First-principles data

PBE predicts that cubic cesium antimonide (nonmagnetic calculation) has a formation energy of -0.34 eV per atom.
r2SCAN gives monoclinic BiCs₂BS₄ in C2/m a volume of 30.1 Å³ per atom.
r2SCAN gives tetragonal VIrO₄ in P4̄2₁m a density of 8.35 g/cm³, an energy above competing phases of 25 meV/atom, a cohesive energy of 5.64 eV/atom and a states at Fermi level of 0.13 per eV per atom.
r2SCAN predicts that tetragonal NbMn₂O₆ in P4₂/mnm has a largest atomic moment of 2.74 μB, a magnetisation of 0.00 T, a size of the spin polarisation at Fermi level of 0.0 % and a lead of parallel spins over the best other order of -17 meV per magnetic atom.
r2SCAN+U predicts that VHPO4 in Cmcm has a largest atomic moment of 2.04 μB, a magnetisation of 0.00 T and a lead of parallel spins over the best other order of -489 meV per magnetic atom.
r2SCAN gives orthorhombic ordered NpIn₂.₅Ga₀.₅ in Pbam a largest atomic moment of 3.79 μB, a magnetisation of 0.00 T, a size of the spin polarisation at Fermi level of 0.0 % and a lead of parallel spins over the best other order of -147 meV per magnetic atom.
HSE06 gives triclinic Lu₁₀O₂₃Se₄ in P1 a calculated band gap of 5.10 eV.
r2SCAN gives CsCaSbSe4 in P21 a density of 4.18 g/cm³, an energy above competing phases of 38 meV/atom and a cohesive energy of 3.32 eV/atom.
PBE gives tetragonal cesium tetrachlorogallate in P4/nbm a formation energy of -1.56 eV per atom.
r2SCAN gives cubic Tl₂CsCl₆ in F4̄3m a shear modulus of 1 GPa and a Young's modulus of 3 GPa.
r2SCAN predicts that monoclinic boron oxide in Cc has a volume of 11.6 Å³ per atom. Measurements on B2O3 (P3121) find a volume of 9.05 Å³/atom (diffraction).
r2SCAN gives LiYO2 in R-3m a volume of 12.2 Å³ per atom. Experimentally, LiYO2 (P21/c) has a volume of 12.87 Å³/atom (diffraction).
HSE06 predicts that LiLuO2 in R-3m has a calculated band gap of 4.51 eV.
r2SCAN+U+rVV10 gives tetragonal AuFeRb₂Cl₆ in I4/mmm a calculated least direct gap of 0.83 eV.
r2SCAN predicts that Tl2O in R-3m has a density of 9.81 g/cm³ and an energy above competing phases of -96 meV/atom. Measurements on it find a density of 10.36 g/cm³ (rhombohedral).
r2SCAN predicts that rhombohedral KP₂ in R3̄m has a density of 2.01 g/cm³, an energy above competing phases of 114 meV/atom, a cohesive energy of 2.95 eV/atom and a states at Fermi level of 0.53 per eV per atom.